HSE06 predicts that HfRuRhGa in F-43m has a mean atomic volume of 15.1 Å³ per atom.
r2SCAN gives HfVN2 (hafnium vanadium nitride) in P-6 a mean atomic volume of 10.3 Å³ per atom.
r2SCAN predicts that BaTaRuAs2 (barium tantalum ruthenium arsenide) in I-4m2 has a mean atomic volume of 22.4 Å³ per atom.
r2SCAN predicts that antiperovskite Sc3AlC in Pm-3m has a mean atomic volume of 18.3 Å³ per atom.
HISS+SOC gives Sc2Te2S in C2/c a mean atomic volume of 26.5 Å³ per atom.
MACE-MPA-0 (machine-learned potential) gives Mg6NbV2Pb3 intermetallic in C2/m a mean atomic volume of 21.2 Å³ per atom.
r2SCAN predicts that Cs2GeCl5I in I4mm has a mean atomic volume of 33.3 Å³ per atom.
r2SCAN gives MnSbO2I in P21/m (remark: not the ground state) a mean atomic volume of 21.8 Å³ per atom.
PET-OMat-S (machine-learned potential) gives Al5P3As2 in I-4m2 a mean atomic volume of 21.9 Å³ per atom.
r2SCAN gives Zr3W3Ge2Si in P-62m a mean atomic volume of 17.1 Å³ per atom.
LDA predicts that magnesium acetylide in P42/mnm has a mean atomic volume of 12.2 Å³ per atom.
HSE06 predicts that CsRbLi4BiSb in Pmm2 has a mean atomic volume of 31.6 Å³ per atom.
OFR2 predicts that SrHfPd2 in P4/mmm has a mean atomic volume of 21.2 Å³ per atom.
HISS gives MgHg3S2Te2 in Amm2 a mean atomic volume of 29.3 Å³ per atom.
SevenNet-l3i5 (machine-learned potential) gives CaNi2Ge2 (calcium nickel germanide) in I4/mmm a mean atomic volume of 16.8 Å³ per atom.
HSE12s gives Ti5Si (titanium silicide) in R32 a mean atomic volume of 16.0 Å³ per atom.
PET-OMat-S (machine-learned potential) predicts that CaZn2AlSi in Imm2 has a mean atomic volume of 18.7 Å³ per atom.
PET-MAD-S 1.6 (machine-learned potential) gives ZrAuCu4 intermetallic in F-43m ((111) biaxial strain, ε = +0.8%) a mean atomic volume of 13.9 Å³ per atom.
vdW-DF3-opt1 predicts that YTaSb (yttrium tantalum antimonide) in P4/nmm has a mean atomic volume of 22.7 Å³ per atom.
PET-MAD-S 1.6+D3(BJ) (machine-learned potential) gives CdSiN2 in I-42d a mean atomic volume of 11.6 Å³ per atom.
LDA gives AlB2N3 in P63mc a mean atomic volume of 7.2 Å³ per atom.
In the lab, Cr2P2O7 (C2/c) shows a volume of 11.83 Å³/atom (140 K, diffraction). r2SCAN predicts that chromium(II) diphosphate in C2/m (remark: not the ground state) has a mean atomic volume of 11.7 Å³ per atom.
r2SCAN predicts that Li2CaMg3Au6 in Cmmm has a mean atomic volume of 18.1 Å³ per atom.
HSE06 gives CuSiP2 in I-42d a mean atomic volume of 17.9 Å³ per atom.